Co3Mn (space group Cmmm) was studied in DFT (PBE), where its density of states N(E) averaged over approximately EF ± 0.2 eV equals 1.553 states/eV per atom, its average electron speed at the Fermi level equals 2.176 10⁵ m/s, its degree of spin polarisation around EF equals -28.71 % and its largest single-site spin moment (m_max) equals 2.232 μ_B. Measurements on Co0.75Mn0.25 (alloy, Fm-3m) find an ordered moment of 0.6 μB (for Co, average moment).